- lithium gadolinium sulfide (LiGdS₂) [R3̄m, no. 166]: DFT (r2SCAN) E_f -2.07 eV atom⁻¹
- titanium nitride (Ti₄N₅) [I4/m, no. 87]: DFT (r2SCAN) E_f -1.73 eV atom⁻¹
- lanthanum titanium nitride (LaTi₄N₆) [Cmcm, no. 63]: DFT (r2SCAN) volume per atom 11.0 Å³/atom
- trisodium antimonate [P2/c, no. 13]: AMSET without the carriers' screening of phonons (r2SCAN's bands fitted to HSE06's, with spin-orbit coupling) fraction of electron scattering due to polar phonons in the pure crystal at 900 K 99 %, AMSET peak σS² along the most favourable axis divided by σS² along the least favourable axis at equal n-type doping and 900 K 1.3, n-type PF_max at 900 K (AMSET, best axis) 1.9 μW/(cm K²), σ (AMSET, n_e = 10¹⁹ cm⁻³, T = 900 K) 8 S/cm, AMSET carrier mobility at an n-type doping level of 10¹⁹ cm⁻³ and T = 900 K 5 cm² V⁻¹ s⁻¹
- CdGaSbS [R3m]: hybrid DFT (HSE06) lattice thermal conductivity along the a axis at room temperature from the Boltzmann transport equation with HSE06 11.99 W/m-K, κ_L along b at room temperature (BTE, HSE06) 11.99 W/m-K, HSE06 lattice thermal conductivity κ_lat in the c direction at room temperature from the phonon Boltzmann equation 10.83 W/m-K, phonon mean free path at 50% cumulative lattice thermal conductivity at room temperature (BTE, HSE06) 157.9 nm, average lattice thermal conductivity without isotope scattering at room temperature from the Boltzmann transport equation using HSE06 11.83 W/m-K, 4ph share of the total scattering rate of heat-carrying phonons at room temperature (HSE06 phonon BTE) 14.7 %
- α-iron(II) orthosilicate: hybrid DFT (HSE06) (remark: without scattering by spins, k-mesh untested) lattice thermal conductivity along the a axis at room temperature from the Boltzmann transport equation with HSE06 2.01 W/m-K, κ_L along b at room temperature (BTE, HSE06) 4.97 W/m-K, HSE06 lattice thermal conductivity κ_lat in the c direction at room temperature from the phonon Boltzmann equation 4.43 W/m-K, average lattice thermal conductivity without isotope scattering at room temperature from the Boltzmann transport equation using HSE06 3.83 W/m-K, lattice contribution to the thermal conductivity at room temperature, maximum over all directions (Boltzmann transport, HSE06) 4.97 W/m-K [observed: thermal conductivity = 3 W/(m K) (fayalite, 293 K)]
- half-Heusler NiYSb: r2SCAN+rVV10 net magnetic moment μ 0.00 μB/atom
- scandium oxysulphide [P6₃/mmc, no. 194]: DFT (r2SCAN) shear modulus 75 GPa, Young modulus 193 GPa
- BaNi4O8 [R-3m]: r2SCAN+U wavenumber of the strongest IR band 532 cm⁻¹, maximum IR mode intensity 3897 km/mol per formula unit, total IR intensity per unit volume 40.74 km/mol per Å³, strength of the most intense infrared absorption line normalised to the summed strength of all lines 54 %, maximum phonon frequency ω_max at the Gamma point (no NAC) 650 cm⁻¹
- yttrium niobium silicide (YNbSi) [P4/nmm, no. 129]: DFT (PBEsol) mass density 5.75 g/cm3, energy above the convex hull of competing phases -12 meV/atom, electronic DOS g(E_F) 0.65 per eV per atom
- potassium gallium antimonide (KGaSb₄) [Pnma, no. 62]: AMSET without the carriers' screening of phonons (r2SCAN's bands fitted to HSE06's, with spin-orbit coupling) μ_p at 600 K from AMSET 80 cm² V⁻¹ s⁻¹, AMSET-calculated p-type power factor maximized over carrier concentration at 600 K 9.4 μW/(cm K²), AMSET thermopower at 600 K for 10¹⁹ cm⁻³ hole doping 289 μV/K, p-type zT_max at 600 K for an assumed κ_lat 0.45, hole mobility μ_h at 600 K along the second-highest-mobility axis (AMSET) 64 cm² V⁻¹ s⁻¹, polar optical phonon scattering rate of holes in the pure crystal at 600 K 40.8 per ps
- tetragonal strontium tungsten oxide: DFT (r2SCAN) bulk modulus B 74 GPa [observed: bulk modulus = 63 GPa (scheelite, powder, ADXRD in diamond-anvil cell)]
- barium strontium magnesium phosphide (BaSrMgP₂) [Cmc2₁, no. 36], temperature: 900, bands: hse06, carriers: electrons, doping: 19: strained cells' stresses (r2SCAN+rVV10) input longitudinal modulus for the AMSET calculation 84 GPa
- NaNb₂O₈As [P2₁/c, no. 14]: DFT (r2SCAN) bulk modulus B 72 GPa
- diyttrium tritelluride [Fddd, no. 70]: hybrid DFT (HSE06) calculated minimum direct energy gap 1.28 eV, mass density 5.29 g/cm3, energy above the convex hull of competing phases -106 meV/atom
- rubidium thallium oxide (Rb₂Tl₄O₇) [P3̄1m, no. 162]: r2SCAN+rVV10 E_f -1.03 eV atom⁻¹